Calculated properties

As measured, unstrained TiCo2 (Fd-3m) has a volume of 12.55 Å³/atom (diffraction).
Q: What does PBE give for C15 TiCo2 (Fd-3m) (-3% uniaxial strain along [001])?
A: The atomic volume is 12.1 A^3/atom.

Task: estimate the PBEsol result for K2PtC2 (P-3m1).
Answer: CBM effective mass 0.25 m_0

Q: What does GFN1-xTB (tight binding) give for InGaAlAs3 (P3m1)?
A: The elastic modulus C44 is 12.69 GPa, the polycrystalline Poisson's ratio ν (Hill average) is 0.367, the Vickers hardness HV from an empirical formula is 2.664 GPa, the longitudinal sound velocity vl (polycrystalline) is 4.071 km/s, the vt (polycrystal) is 1.867 km/s and the θD from the mean sound velocity is 217.6 K.

Q: What does PBEsol give for WTiO4 (Cmmm)?
A: The atomic volume is 10.7 A^3/atom.

Q: What does optB88-vdW give for rutile SnO2 (P42/mnm) (-0.8% [001] uniaxial strain)?
A: The lowest Γ-point phonon frequency excluding acoustic modes (imaginary reported as negative) is 26.36 1/cm.

Task: estimate the SevenNet-0 (machine-learned potential) result for ordered NiGe0.5Si0.5 (P21/m).
Answer: formation energy per atom -0.40 eV per atom

Q: What does PBEsol give for MgPbAl4O8 (F-43m) (constrained to the MgCdAl4O8 lattice)?
A: The Voigt–Reuss–Hill shear modulus is 41.62 GPa, the aggregate Young's modulus Y (VRH) is 117.5 GPa, the elastic modulus C11 is 276.6 GPa, the elastic modulus C12 is 192.1 GPa and the elastic modulus C44 is 41.22 GPa.

Q: What does PBEsol give for Li2ScInO4 (I-4m2)?
A: The formation energy per atom is -2.40 eV per atom.